DFT results

1. In3ScN4 (P3m1): DFT (PBEsol) average volume per atom 15.1 Å3/atom
2. NbW2IrO8 (Cmmm), [100]–[010] shear strain: +2.25%: DFT (PBE) strain energy per atom 0.877 meV atom⁻¹, shear stress τ 1.002 GPa
3. cubic lanthanum aluminum oxide (Pm-3m): DFT-LDA calculated lowest direct bandgap 3.394 eV; vs lab value: LaAlO3 (perovskite, R-3c): band gap = 5.6 eV
4. NbZr2O6 (P-3m1): DFT (PBEsol) bulk modulus B_0 262 GPa
5. In3GaSe3S (P3m1), ε_biax = +1.5% in the (0001) plane, all other strains zero: HSE06@PBE calculated lowest direct bandgap 0.852 eV
6. KNbO3 (P4mm), -1.5% uniaxial strain along [110]: DFT-LDA (remark: doubtful) hole effective mass (harmonic mean over directions) 1.468 m₀
7. cadmium(II) chloride (CdCl2) (P42/mnm): AM05 calculated lowest direct bandgap 2.368 eV; vs lab value: CdCl2 (R-3m): band gap = 6.4 eV (single crystal, near-normal-incidence reflectance)
8. TiSn2S4Se2 (P3m1), +4.5% shear strain between [1-100] and [0001]: PET-MAD-S 1.6+D3(BJ) (machine-learned potential) strain energy per atom 1.539 meV atom⁻¹, shear stress τ 0.504 GPa
9. YIn2Cu3O6 (C2/m), ε_[001] = +2.4%, uniaxial: DFT (PBEsol) strain energy per atom 2.840 meV atom⁻¹, stress along the uniaxial loading direction (positive for tension) 2.929 GPa
10. Si4CGe3 (Amm2): DFT (PBEsol) unit-cell edge length a 3.702 Å, cell length b 7.448 Å, c-axis lattice parameter 10.50 Å, density 3.926 g/cm³, mean NN distance 2.159 Å
11. NaAgO (F-43m): DFT (r2SCAN) density 5.577 g/cm³, mean NN distance 2.422 Å, unit-cell edge length a 5.593 Å, d_min(Ag–any atom) 2.422 Å
12. lithium orthoantimonate (Li3SbO4) (Pmn21): MACE-MPA-0 (machine-learned potential) average volume per atom 12.1 Å3/atom; vs lab value: Li3SbO4 (P2/c): volume = 9.49 Å³/atom (293 K, diffraction)
13. NbSSe (P-6m2): DFT (PBE) electronic density of states near the Fermi level (within about 0.2 eV) 0.893 states/eV per atom
14. CuLaTe2 (R-3m): DFT (PBEsol) heat of formation -0.75 eV per atom
15. niobia (Nb2O5) (C2/m): r2SCAN+SOC calculated lowest direct bandgap 3.168 eV; vs lab value: Nb2O5 (orthorhombic, Pbam): band gap = 3.5 eV
16. Fe3AlB6O15 (R3): DFT (r2SCAN) max. atomic spin moment m_s 4.180 Bohr magnetons